Computed values

crystal; symmetry; case; experimental value; method; remark; result
monoclinic Ge2Sb2Se5; Cm, No. 8; (010)-oriented surface, t_film = 8.4 Å; -; DFT-LDA; doubtful: the gap is so narrow that the bands may be crossed or inverted; computed E_gap 0.06 eV
monoclinic Al4N3F3; C2, No. 5; (100)-oriented surface, t_film = 16.2 Å; -; PBE+D3(BJ); -; IP 4.76 eV
GaScO3; P3m1; -; -; DFT (PBEsol); -; computed E_g (direct) 1.641 eV
orthorhombic HfNiGeSi; Pmn21, No. 31; -; -; DFT (PBEsol); -; electronic density of states near the Fermi level (within about 0.2 eV) 0.326 states/eV per atom
SrPdPtAs2; Cmme; -; -; DFT (PBE); -; electronic density of states near the Fermi level (within about 0.4 eV) 0.484 states/eV per atom
tetragonal ZrGeTe; P4/nmm, No. 129; (100)-oriented surface, t_film = 5.8 Å; bulk ZrGeTe (tetragonal ZrSiS-type (PbFCl-type), P4/nmm): band gap 0 eV (metallic, no gap); HSE06+D3(BJ); doubtful: the step to a band edge, which was taken from another method's bands, may not hold here; computed E_gap 0.00 eV
cubic VCoSi; F-43m, No. 216; -; -; DFT (PBE); -; "lattice parameter a 5.417 Å; density ρ 5.765 g/cm3; average nearest-neighbor distance ⟨d_NN⟩ 2.346 Å; V–neighbour distance averaged over the 4 closest atoms 2.346 Å"
orthorhombic TiTaAl4; Amm2, No. 38; neutral V_Al center (site 4 of 4), 36-site supercell, all Δμ = 0 relative to the elemental phases; -; rSCAN; doubtful: it includes the strain energy of another functional's geometry; defect formation energy 2.27 eV
tetragonal SnGe3; I-42d, No. 122; -; -; DFT (PBE); -; formation energy per atom 0.19 eV per atom
tetragonal Hg3SeTe2; I-4m2, No. 119; (100)-oriented surface, t_film = 6.8 Å; -; PET-OMat-S+D3(BJ) (machine-learned potential); -; surface formation energy 0.29 J m-2
beta-Si3N4; P63/m; (0001) surface, 4.4 Å film; Si3N4 (phase not stated): mean surface energy 1.8 J/m² (clean powder); optB88-vdW; doubtful: it includes the strain energy of another functional's geometry; surface formation energy 3.10 J m-2
MoB4; Immm; -; -; PW91; -; computed E_gap 0.00 eV
rhombohedral KO3Br; R3m, No. 160; (11-20)-oriented surface, t_film = 11.8 Å; -; r2SCAN meta-GGA; -; "average nearest-neighbor distance ⟨d_NN⟩ 1.882 Å; slab thickness between the outermost nuclei 10.79 Å; minimum interatomic distance 1.657 Å"
zinc-blende GaP; F-43m; (110) surface, 11.7 Å film; bulk GaP (F-43m): smallest direct gap 2.88 eV (0 K, optical absorption); WC; -; computed E_g (direct) 1.770 eV
trigonal CdHgSTe; P3m1, No. 156; -; -; DFT (PBEsol); doubtful; "arithmetic mean of the Voigt and Reuss shear moduli 12.85 GPa; VRH-averaged elastic modulus E 35.42 GPa; elastic tensor component C11 65.46 GPa; elastic tensor component C12 43.51 GPa; elastic tensor component C13 34.58 GPa; elastic tensor component C33 81.03 GPa"
wurtzite InP; P63mc; (10-10) surface, 14.3 Å film; InP (F-43m): ionisation energy 5.7 eV (sum of gap and electron affinity); HSE06@PBE; -; IP 5.48 eV
WMoN2; P3m1; -; -; PET-OMat-S (machine-learned potential); -; elastic tensor component C44 208.5 GPa
tetragonal perovskite BTO; -; -; volume 12.81 Å³/atom (298 K, diffraction); DFT (PBEsol); -; average volume per atom 12.8 Å^3/atom
monoclinic Al6As2PSb3; Cm, No. 8; (010)-oriented surface, t_film = 18.7 Å; -; DFT (PBE); doubtful: it includes the strain energy of another functional's geometry; surface formation energy 0.53 J m-2
orthorhombic TiVSi2; Cmmm, No. 65; (010)-oriented surface, t_film = 8.4 Å; -; DFT (PBEsol); -; vacuum work function 3.97 eV
orthorhombic hafnium trialuminide; Fmmm, No. 69; -; -; PW91; -; electronic density of states near the Fermi level (within about 0.4 eV) 0.298 states/eV per atom
hexagonal TaInSe2; P-6m2, No. 187; (11-20)-oriented surface, t_film = 5.1 Å; -; DFT (PBEsol); -; vacuum work function 4.23 eV
NbMo; P2/m; (100) surface, 6.5 Å film; -; DFT (PBE); -; vacuum work function 3.75 eV
trigonal Ta2NbWC4; P3m1, No. 156; neutral V_W center, 32-site supercell, all Δμ = 0 relative to the elemental phases; -; DFT (PBEsol); -; defect formation energy 3.89 eV